Task: estimate the DFT-r2SCAN result for MnPdO4 [I41md].
Answer: calculated band gap 0.11 eV

Task: estimate the r2SCAN+U result for Na2Mn3I8 [R-3m, no. 166].
Answer: formation energy -1.02 eV/atom

Task: estimate the DFT-HSE06 result for NaB2CN [Pmmn, no. 59].
Answer: calculated band gap 1.67 eV

Experiment gives BaBiO3 (C2/m) a volume of 16.51 Å³/atom (diffraction).
Task: estimate the DFT-HSE06 result for cubic perovskite BaBiO3.
Answer: volume 16.5 Å³/atom

Task: estimate the DFT-r2SCAN result for MgPdCuAu [P4/nmm].
Answer: density 10.79 g/cm³, cohesive energy 3.68 eV/atom and states at Fermi level 0.265 per eV per atom

Task: estimate the DFT-PBE result for Na2GeTeO6 [R3].
Answer: net magnetic moment 0.00 μB/atom

Q: What does r2SCAN+U give for Li3Mg2Cr3O8 [F222]?
A: The calculated least direct gap is 3.47 eV.

Task: estimate the PBEsol, Reuss's bound at 300 K result for Zr6RuSn2 [P-62m, no. 189].
Answer: Reuss bulk modulus at 300 K by PBEsol 114.9 GPa

Q: What does r2SCAN+rVV10 give for CsLiCdTe2 [P42/mmc, no. 131]?
A: The net magnetic moment is 0.00 μB/atom.

Q: What does r2SCANh give for CsAlTiS4 [I-4, no. 82]?
A: The calculated least direct gap is 2.94 eV and the density is 2.67 g/cm³.

Task: estimate the r2SCAN+rVV10 result for RbReNCl5 [P-1].
Answer: calculated band gap 0.78 eV

Q: What does DFT-r2SCAN give for EuZrP2 [R-3m, no. 166]?
A: The density is 5.84 g/cm³, the energy above competing phases is -115 meV/atom, the cohesive energy is 5.22 eV/atom and the states at Fermi level is 0.49 per eV per atom.

When SrNb2O6 (P21/c) is measured, the band gap is 4.18 eV (powder, UV-vis diffuse reflectance absorption edge).
Q: What does DFT-HSE06 give for SrNb2O6 [P63/m]?
A: The calculated least direct gap is 5.42 eV.

Task: estimate the DFT-r2SCAN result for LiSr2NiN2 [Pmmm].
Answer: density 4.28 g/cm³ and states at Fermi level 0.22 per eV per atom

Q: What does DFT-r2SCAN give for MoCrNi2P4 [P-6m2, no. 187]?
A: The volume is 13.0 Å³/atom.

Task: estimate the r2SCAN+U result for La2TiVO6 [P21/c, no. 14].
Answer: volume 12.4 Å³/atom